| compound | space group | case | functional | V/N [Å3/atom] | measured |
|---|---|---|---|---|---|
| In2GaAl2P5 (indium gallium aluminum phosphide) | R3m | +2.4% uniaxial strain along [1-100] | r2SCAN meta-GGA | 22.8 | - |
| TiMoCoAu | P4mm | +0.8% biaxial strain in the (001) plane | PET-OMAD-S (machine-learned potential) | 14.5 | - |
| ordered Sn0.5Ge0.5Pb2 | P3m1 | at 1 GPa | MACE-MPA-0 (machine-learned potential) | 36.6 | - |
| Ni5Cu3Al4 intermetallic | P3m1 | - | SevenNet-0 (machine-learned potential) | 11.9 | - |
| GeHfO8SiSn | Pmmm | - | DFT (PBEsol) | 10.7 | - |
| BrCsI2Sn perovskite | P4/mmm | +0.75% biaxial strain in the (001) plane | r2SCAN meta-GGA | 46.3 | - |
| rutile titania | - | - | DFT-LDA | 10.1 | volume = 10.41 Å³/atom (diffraction) |
| GeO12SiSn2Zn4 | R3 | - | DFT (PBE) | 10.5 | - |
| Sc2GaN3 (scandium gallium nitride) | P-3m1 | - | DFT-LDA | 10.3 | - |
| ordered Si0.5Ge0.5 | Imm2 | - | Tersoff (force field) | 21.3 | - |
| Fe2GeSi2Sm3 | Cmcm | - | DFT (PBE) | 19.8 | - |
| tantalum mononitride | P6_3/mmc | - | AM05 | 10.4 | volume = 9.89 Å³/atom (diffraction) |
| boron nitride | Fmm2 | at 2 GPa | DFT-LDA | 8.3 | BN (F-43m) at ambient pressure: volume = 5.91 Å³/atom (diffraction) |
| TiWSi4 (titanium tungsten silicide) | F222 | - | PET-OMat-S (machine-learned potential) | 13.9 | - |
| ordered In0.5Ga0.5As | Fdd2 | - | MACE-MPA-0 (machine-learned potential) | 26.7 | - |
| KBiTe2 (potassium bismuth telluride) | R-3m | +1.6% biaxial strain in the (0001) plane | DFT (PBE) | 38.7 | - |
| Al2GeO7Si | Cm | - | SevenNet-0+D3(BJ) (machine-learned potential) | 10.6 | - |
| tungsten | Fm-3m | - | EAM (force field) | 17.5 | W (Im-3m): volume = 15.85 Å³/atom (diffraction) |
| BrCsGeI2 | Pmmm | at 2 GPa | PET-OMAD-S (machine-learned potential) | 34.2 | - |
| Al3GaSb2As2 | Fmm2 | - | MACE-MPA-0 (machine-learned potential) | 26.5 | - |
| P2PbSi | R3m | at 2 GPa | rVV10 | 25.3 | - |
| Sn2S3Se | Imm2 | +1.2% uniaxial strain along [100] | r2SCAN meta-GGA | 24.7 | - |
| HfTaN2 | P-6m2 | - | DFT (PBE) | 11.2 | - |
| NiRu intermetallic | R-3m | +2.4% biaxial strain in the (0001) plane | CHGNet 0.3.0 (machine-learned potential) | 13.0 | - |
| σ-AlTa2 | - | - | PET-OMAD-S (machine-learned potential) | 16.7 | - |
| Co2Cu3Al2 intermetallic | R3m | +1% biaxial strain in the (0001) plane | EAM (force field) | 13.1 | - |
| L10 CoPt | P4/mmm | at 3 GPa | DFT (PBEsol) | 12.8 | CoPt (P4/mmm) at ambient pressure: volume = 13.34 Å³/atom (diffraction) |
| AuPdSn2 intermetallic | P-31m | at 6 GPa | PET-OMat-S (machine-learned potential) | 20.8 | - |
| ordered PtGe0.5Si0.5 | P2_1/m | +1% biaxial strain in the (001) plane | DFT (PBEsol) | 15.7 | - |
| HfWO4 (hafnium tungsten oxide) | Pmn2_1 | - | DFT (PBE) | 12.2 | - |
| HfN4Si2 | Cc | -2.4% uniaxial strain along [100] | PET-OMAD-S (machine-learned potential) | 10.5 | - |
| W3MoS8 | P-6m2 | -0.5% uniaxial strain along [1-100] | GFN1-xTB (tight binding) | 17.1 | - |